DFT results

Task: estimate the r2SCAN result for As1 Tb1 (Fm$\bar{3}$m) (+0.5% uniaxial strain along [110]).
Answer: magnetization M 3.00 μB/atom

Q: What does PBE give for Al1 Co1 Ru1 (I4mm)?
A: The magnetization M is 0.71 μB/atom.

In experiments on unstrained Mn3 N1 Sn1 (perovskite, Pm-3m), the saturation moment per atom is 0.396 μB (ferromagnetic, per Mn atom).
Q: What does PBE give for Mn3 N1 Sn1 (R$\bar{3}$m) (+0.5% biaxial strain in the (0001) plane)?
A: The magnetization M is 0.00 μB/atom.

Task: estimate the revPBE result for Sr2TiRuO6 (I4/m).
Answer: magnetization M 0.19 μB/atom

Task: estimate the TPSS result for ZrRu6Si6 (P6/mmm) (remark: doubtful).
Answer: magnetization M 0.07 μB/atom

Task: estimate the BLYP result for Fe2CoPd5 (P4/mmm).
Answer: magnetization M 1.20 μB/atom

Q: What does rVV10 give for molysite (FeCl$_3$) (+1% uniaxial strain along [11-20]) (remark: not the ground state)?
A: The magnetization M is 1.25 μB/atom.

Q: What does r²SCAN+D4 give for Cu1 Ga1 O2 (P3m1) (at 2 GPa)?
A: The magnetization M is 0.05 μB/atom.

Task: estimate the LDA result for ordered NiCl$_{1.5}$Br$_{0.5}$ (C2/m) (+2% biaxial strain in the (001) plane).
Answer: magnetization M 0.67 μB/atom

Q: What does PBE give for Mn1 Pd1 Pt1 Ru1 (Pmmm) (remark: not the ground state)?
A: The magnetization M is 0.71 μB/atom.

Q: What does PBE give for Co1 Fe2 Pd1 (P4/mmm) (-4.5% biaxial strain in the (001) plane, other dimensions held)?
A: The magnetization M is 1.84 μB/atom.

Q: What does PBEsol give for C3 Fe17 Sc2 (R$\bar{3}$m)?
A: The magnetization M is 1.31 μB/atom.

Q: What does LDA give for Be1 Fe1 Ni2 (P4/mmm) (+2.25% biaxial strain in the (001) plane)?
A: The magnetization M is 0.78 μB/atom.

Q: What does LDA give for Cl1 Cr1 P1 (P$\bar{6}$m2) (at 6 GPa)?
A: The magnetization M is 0.70 μB/atom.

Task: estimate the optB86b-vdW result for C1 V1 (Fm$\bar{3}$m) (on the lattice of NbC).
Answer: magnetization M 0.00 μB/atom

Q: What does PBEsol give for hexagonal BaVSe$_3$ (+2% biaxial strain in the (0001) plane) (remark: doubtful: the k-mesh, or the interpolation on it, may be too coarse)?
A: The magnetization M is 0.16 μB/atom.

Measurements on unstrained Cr2 Mn1 O4 (spinel, Fd-3m) find a saturation moment per atom of 0.171 μB (net moment below Curie temperature, conical spiral structure).
Task: estimate the WC result for Cr2 Mn1 O4 (I4$_1$md) (+1.5% biaxial strain in the (100) plane).
Answer: magnetization M 0.00 μB/atom

Task: estimate the WC result for Fe1 O6 Sr2 Te1 (Fm$\bar{3}$m).
Answer: magnetization M 0.41 μB/atom

Q: What does PBE give for Mn1 S1 (P6$_3$/mmc) (-1.2% uniaxial strain along [0001])?
A: The magnetization M is 0.00 μB/atom.

Task: estimate the AM05 result for Al1 Cu1 N2 Rb1 (P$\bar{4}$m2) (+1% biaxial strain in the (001) plane, other dimensions held).
Answer: magnetization M 0.07 μB/atom

Experimentally, CrSb2 (I4/mcm) has a saturation moment per atom of 0.4 μB (saturation moment).
Q: What does WC give for CuAl2-type CrSb$_2$ (spins alternating (110) planes)?
A: The magnetization M is 0.00 μB/atom.

Task: estimate the PBEsol result for a sheet of VSe2.
Answer: magnetization M 0.13 μB/atom

Task: estimate the revPBE result for Fe2 Pd1 Pt1 (Pmmm) (on the lattice of Fe2PtNi).
Answer: magnetization M 1.55 μB/atom

Q: What does PBEsol give for Ba1 Fe2 Hf1 O6 (P4/mmm)?
A: The magnetization M is 0.39 μB/atom.